Calculated properties

Q: What does PBEsol+D3(BJ) give for orthorhombic InS (Pnnm)?
A: The theoretical band gap is 0.82 eV.
In experiments on InS (Pnnm), the band gap is 2.11 eV (orthorhombic, single crystal, 10 K, optical absorption).

Task: estimate the HSE result for NaSbOSe (R3m).
Answer: theoretical band gap 1.96 eV